First-principles data

With rVV10, we obtain for GeAs2Te4 (space group #166) (-1.2% [1-100] uniaxial strain) a volume of 29.1 Å³ per atom.
Calculations on hexagonal Sb2Te (space group P-3m1) with vdW-DF-cx yield a volume of 31.7 Å³ per atom.
With OFR2, we obtain for Ti4PdAg (space group Cmmm) a volume of 16.2 Å³ per atom.
Calculations on SrPd7 intermetallic (space group #225) with HSE06 yield a volume of 16.5 Å³ per atom.
With PBEsol, we obtain for Ruddlesden-Popper strontium orthotitanate (space group #139) a volume of 13.4 Å³ per atom. As measured, it has a volume of 13.58 Å³/atom (diffraction).
With HSE06, we obtain for FeAlO4 (space group P21/c) (remark: not the ground state) a volume of 8.9 Å³ per atom.
With LDA, we obtain for HgSn4Se5 (mercury tin selenide) (space group #87) a volume of 24.9 Å³ per atom.
With PBEsol, we obtain for FeRh2In intermetallic (space group #123) (external pressure of 12 GPa) a volume of 13.9 Å³ per atom.